{"formula": "ordered W0.25Mo0.75Se2", "sg": "P-6m2, No. 187", "xc": "HSE06", "calculated energy gap [eV]": 1.38}
{"formula": "ZrAg2Cs2Te4", "sg": "C222, No. 21", "xc": "HSE06", "calculated energy gap [eV]": 2.11}
{"formula": "BaAs2Se4", "sg": "P2_1/c, No. 14", "xc": "HSE06", "calculated energy gap [eV]": 1.73}
{"formula": "W6VMnBa24O48", "sg": "Fm-3m, No. 225", "case": "NSP calculation", "xc": "HSE06", "calculated energy gap [eV]": 1.21}
{"formula": "K2TeCl4", "sg": "I4/mmm", "xc": "HSE06", "calculated energy gap [eV]": 2.94}
{"formula": "AlAsO3", "sg": "R-3, No. 148", "xc": "DD-r2SCANH with spin-orbit coupling", "calculated energy gap [eV]": 6.45}
{"formula": "La2Ca3SrSb2O12", "sg": "P1, No. 1", "xc": "HSE06", "calculated energy gap [eV]": 5.76}
{"formula": "ordered Ga1.5Al0.5O3", "sg": "R-3, No. 148", "experiment": "Ga1.5Al0.5O3 (alloy, monoclinic beta, C2/m): band gap = 5.15 eV (film, XPS energy loss onset)", "xc": "HSE06", "calculated energy gap [eV]": 5.28}
{"formula": "KY4Cu3W8O32", "sg": "C2", "xc": "HSE06", "calculated energy gap [eV]": 2.58}
{"formula": "In6SnBr8", "sg": "R-3", "case": "start: HSE06", "xc": "G0W0 from HSE06 with spin-orbit coupling", "calculated energy gap [eV]": 3.60}
{"formula": "Au5MnY3", "sg": "R-3, No. 148", "xc": "r2SCAN", "calculated energy gap [eV]": 0.00}
{"formula": "Ba2TeO5", "sg": "C2/c", "xc": "r2SCANh", "calculated energy gap [eV]": 4.28}
{"formula": "ZrGaSe", "sg": "P4/nmm, No. 129", "xc": "HSE06", "calculated energy gap [eV]": 0.00}
{"formula": "BeCd3Te4", "sg": "P-43m, No. 215", "xc": "HSE06", "calculated energy gap [eV]": 2.10}
{"formula": "ThY3As4", "sg": "Cmmm, No. 65", "xc": "r2SCAN+rVV10", "calculated energy gap [eV]": 0.00}
{"formula": "Ba2In2O5", "sg": "Ima2", "experiment": "optical gap = 2.94 eV (at an unstated temperature, by diffuse reflectance spectroscopy, on a polycrystal)", "xc": "DD-RSH-CAM with spin-orbit coupling", "calculated energy gap [eV]": 3.26}